DFT results

r2SCAN run on AgSbO3 (space group Fd-3m) finished: computed band gap = 0.91 eV; vs measured: band gap 2.3 eV (powder, spectroscopic ellipsometry)
HSEsol run on cubic BaF2 (space group Fm-3m) finished: TO phonon at Γ = 186 cm⁻¹; vs measured: zone-centre TO phonon 181 cm⁻¹ (fluorite, far-IR reflectance)